Zn2MoO4(SeO3) (P21) by PBE0 => volume 14.4 Å³ per atom [experiment: volume 13.87 Å³/atom (293 K, diffraction)]
Pt$_2$Al$_3$ (P-3m1) by rVV10 => volume 16.7 Å³ per atom
YAg (Pm-3m) by revPBE => volume 24.8 Å³ per atom [experiment: volume 23.70 Å³/atom (diffraction)]
CaFe2O4-type strontium indium oxide by r2SCAN+rVV10 => volume 13.2 Å³ per atom [experiment: volume 13.10 Å³/atom (diffraction)]